Experiment gives MnGeO3 (orthopyroxene (enstatite type), Pbca) an ordered moment of 4.37 μB (for Mn, 1.1 K, first Mn sublattice, neutron diffraction). We ran r2SCAN meta-GGA on MnGeO₃ (Pnma, orthorhombic) and found that its maximum on-site magnetic moment is 4.14 μB, its magnetization is 0.00 T and its lowest energy among non-FM spin configurations, referenced to FM is -29.2 meV per magnetic atom. When NaVCl3 (Cmcm) is calculated with r²SCAN+U+rVV10, the maximum on-site magnetic moment is 2.42 μB, the magnetization is 0.00 T and the lowest energy among non-FM spin configurations, referenced to FM is -130 meV per magnetic atom. We ran r²SCAN+U on Ni3PdO4 (Pm-3m) and found that its maximum on-site magnetic moment is 1.68 μB, its magnetization is 0.00 T and its lowest energy among non-FM spin configurations, referenced to FM is -89 meV per magnetic atom. When Ba₂FeZrO₆ (Fm-3m, cubic) is calculated with r²SCAN+U, the maximum on-site magnetic moment is 3.64 μB, the magnetization is 0.00 T, the absolute DOS spin polarization at E_F is 0.0 % and the lowest energy among non-FM spin configurations, referenced to FM is -9 meV per magnetic atom. We ran r²SCAN+U on CoSiAs₂O₆ (Ima2, orthorhombic) (remark: the magnetic order is undecided) and found that its maximum on-site magnetic moment is 2.50 μB, its magnetization is 0.22 T and its lowest energy among non-FM spin configurations, referenced to FM is 0.0 meV per magnetic atom. As measured, Ru2FeSi (Fm-3m) has an ordered moment of 3.7 μB (Heusler, L21/B2, for Fe, 4.2 K). When Ru₂FeSi (Fm-3m, cubic) is calculated with DFT (PBE), the maximum on-site magnetic moment is 2.96 μB, the magnetization is 0.88 T, the absolute DOS spin polarization at E_F is 70 % and the lowest energy among non-FM spin configurations, referenced to FM is 51 meV per magnetic atom. We ran r²SCAN+U on NaTiF₄ (Fdd2, orthorhombic) and found that its maximum on-site magnetic moment is 0.70 μB, its magnetization is 0.15 T and its lowest energy among non-FM spin configurations, referenced to FM is 3 meV per magnetic atom. When Mn₂WO₆ (P312, trigonal) is calculated with r²SCAN+U, the maximum on-site magnetic moment is 4.26 μB, the magnetization is 0.24 T and the lowest energy among non-FM spin configurations, referenced to FM is -8 meV per magnetic atom. We ran DFT (PBEsol) on CoMnSe₂ (I-42d, tetragonal) and found that its maximum on-site magnetic moment is 3.59 μB, its magnetization is 0.29 T and its absolute DOS spin polarization at E_F is 100 %. When MoSiSe3 (P-1) is calculated with r²SCAN+rVV10, the maximum on-site magnetic moment is 1.53 μB, the magnetization is 0.00 T and the lowest energy among non-FM spin configurations, referenced to FM is -281 meV per magnetic atom. Experiment gives FeO(OH) (α (goethite), Pnma) an ordered moment of 4 μB (for Fe). Experiment gives FeO(OH) (goethite, Pnma) a saturation magnetisation of 0.0025 T (weak parasitic ferromagnetism, approximate). We ran r²SCAN+U on FeO(OH) (P212121) and found that its maximum on-site magnetic moment is 3.68 μB, its magnetization is 0.00 T and its lowest energy among non-FM spin configurations, referenced to FM is -288 meV per magnetic atom. When Rb2NiCl5 (P4/mmm) is calculated with r²SCAN+U+rVV10, the maximum on-site magnetic moment is 1.11 μB, the magnetization is 0.00 T and the lowest energy among non-FM spin configurations, referenced to FM is -80 meV per magnetic atom. We ran r2SCAN meta-GGA on MnFeCoIr (F-43m, cubic) and found that its maximum on-site magnetic moment is 3.49 μB, its magnetization is 2.04 T, its absolute DOS spin polarization at E_F is 95 % and its lowest energy among non-FM spin configurations, referenced to FM is 73 meV per magnetic atom. When GdReO₄I₂ (I-4m2, tetragonal) is calculated with r²SCAN+rVV10, the maximum on-site magnetic moment is 6.92 μB, the magnetization is 0.00 T and the lowest energy among non-FM spin configurations, referenced to FM is -1 meV per magnetic atom. We ran r2SCAN meta-GGA on UNiGa₅ (P4/mmm, tetragonal) and found that its maximum on-site magnetic moment is 2.15 μB, its magnetization is 0.00 T, its absolute DOS spin polarization at E_F is 0.0 % and its lowest energy among non-FM spin configurations, referenced to FM is -117 meV per magnetic atom. When RbMnZrF₇ (Cmcm, orthorhombic) is calculated with r²SCAN+U (remark: the magnetic order is undecided), the maximum on-site magnetic moment is 4.30 μB, the magnetization is 0.00 T and the lowest energy among non-FM spin configurations, referenced to FM is 0.0 meV per magnetic atom. When La₃FeO₆ (Cmc2₁, orthorhombic) is calculated with r2SCAN meta-GGA, the maximum on-site magnetic moment is 3.62 μB, the magnetization is 0.37 T and the lowest energy among non-FM spin configurations, referenced to FM is 1 meV per magnetic atom. We ran r²SCAN+rVV10 on Mn₃Sb₂S₆ (C2, monoclinic) and found that its maximum on-site magnetic moment is 4.10 μB, its magnetization is 0.00 T and its lowest energy among non-FM spin configurations, referenced to FM is -171 meV per magnetic atom. When NaMgMn₂Se₄ (I-4, tetragonal) is calculated with r2SCAN meta-GGA, the maximum on-site magnetic moment is 4.16 μB, the magnetization is 0.49 T, the absolute DOS spin polarization at E_F is 100 % and the lowest energy among non-FM spin configurations, referenced to FM is 15 meV per magnetic atom. We ran r²SCAN+U on K₂Co₂O₅ (Fdd2, orthorhombic) and found that its maximum on-site magnetic moment is 2.80 μB, its magnetization is 0.00 T and its lowest energy among non-FM spin configurations, referenced to FM is -282 meV per magnetic atom. When Sc₅PtP (P3m1, trigonal) is calculated with r2SCAN meta-GGA, the maximum on-site magnetic moment is 0.56 μB, the magnetization is 0.07 T, the absolute DOS spin polarization at E_F is 6 % and the lowest energy among non-FM spin configurations, referenced to FM is 4 meV per magnetic atom. We ran DFT (PBE) on GdScS₃ (Pnma, orthorhombic) and found that its maximum on-site magnetic moment is 6.89 μB, its magnetization is 0.00 T and its lowest energy among non-FM spin configurations, referenced to FM is -1 meV per magnetic atom. When NaMn₂AlO₆ (C2/m, monoclinic) is calculated with r²SCAN+rVV10 (remark: the magnetic order is undecided), the maximum on-site magnetic moment is 2.52 μB, the magnetization is 0.68 T and the lowest energy among non-FM spin configurations, referenced to FM is 0.0 meV per magnetic atom. We ran r2SCAN meta-GGA on NaFe(SeO₃)₂ (P2₁/c, monoclinic) and found that its maximum on-site magnetic moment is 3.95 μB, its magnetization is 0.00 T and its lowest energy among non-FM spin configurations, referenced to FM is -9 meV per magnetic atom. We ran r²SCAN+U on RaFeO3 (P-3m1) and found that its maximum on-site magnetic moment is 3.89 μB, its magnetization is 0.00 T and its lowest energy among non-FM spin configurations, referenced to FM is -95 meV per magnetic atom. We ran r²SCAN+U on CsCoFeO₄ (P31c, trigonal) and found that its maximum on-site magnetic moment is 3.55 μB, its magnetization is 0.00 T and its lowest energy among non-FM spin configurations, referenced to FM is -579.2 meV per magnetic atom. When EuFe₂Si₂ (I4/mmm, tetragonal) is calculated with r2SCAN meta-GGA, the maximum on-site magnetic moment is 6.59 μB, the magnetization is 1.62 T, the absolute DOS spin polarization at E_F is 50 % and the lowest energy among non-FM spin configurations, referenced to FM is 6 meV per magnetic atom. Experiment gives EuTiO3 (I4/mcm) a saturation moment per atom of 1.386 μB (powder, in a saturating field, 1.3 K, saturation magnetisation above 1.4 T). When EuTiO3 (I4/mcm) is calculated with r2SCAN meta-GGA, the maximum on-site magnetic moment is 6.59 μB, the magnetization is 0.00 T, the absolute DOS spin polarization at E_F is 0.0 % and the lowest energy among non-FM spin configurations, referenced to FM is -5 meV per magnetic atom. Experimentally, CuCl2 (C2/m) has an ordered moment of 0.5 μB (for Cu, at 2 K, by neutron diffraction, on a powder). We ran r²SCAN+rVV10 on CuCl₂ (Pnnm, orthorhombic) and found that its maximum on-site magnetic moment is 0.58 μB, its magnetization is 0.18 T and its lowest energy among non-FM spin configurations, referenced to FM is 0.0 meV per magnetic atom. We ran r2SCAN meta-GGA on ThUN₂ (R-3m, rhombohedral) and found that its maximum on-site magnetic moment is 1.48 μB, its magnetization is 0.33 T, its absolute DOS spin polarization at E_F is 29 % and its lowest energy among non-FM spin configurations, referenced to FM is 5 meV per magnetic atom. Experiment gives Y2NiMnO6 (P21/c) an ordered moment of 3.12 μB (for Mn, 10 K, neutron powder diffraction) and a saturation moment per atom of 0.485 μB (polycrystal, magnetisation at 5 K and 5 T). When double perovskite Y₂NiMnO₆ is calculated with r²SCAN+U+rVV10, the maximum on-site magnetic moment is 2.70 μB, the magnetization is 0.54 T and the lowest energy among non-FM spin configurations, referenced to FM is 13 meV per magnetic atom. We ran r2SCAN meta-GGA on MnPd3Al2 (P-3m1) and found that its maximum on-site magnetic moment is 4.12 μB, its magnetization is 0.00 T, its absolute DOS spin polarization at E_F is 0.0 % and its lowest energy among non-FM spin configurations, referenced to FM is -36.1 meV per magnetic atom.